crystal, space group, case, functional, remark, ω_max(Γ) [cm-1], measured
BN, "Fmm2, No. 42", under +5.4% shear between [001] and [010], BEEF-vdW, doubtful: it relaxed to a cell whose proportions differ from the given one's by over 8%; without LO-TO splitting, 1333, "unstrained BN (hexagonal, AA' stacking, P63/mmc): highest zone-centre phonon 1367 cm⁻¹ (infrared spectroscopy)"
Ba2AuAs, R-3m, -, PET-OMAD-S (machine-learned potential), without LO-TO splitting, 128, -
1T-PtS2, "P-3m1, No. 164", "+3% biaxial strain parallel to (10-10), zero out-of-plane strain", optB88-vdW, without LO-TO splitting, 319, "PtS2 (P-3m1): highest zone-centre phonon 343 cm⁻¹ (film, Raman)"
Ca4GaSb, P4/mmm, -, PET-MAD-S 1.6 (machine-learned potential), without LO-TO splitting, 206, -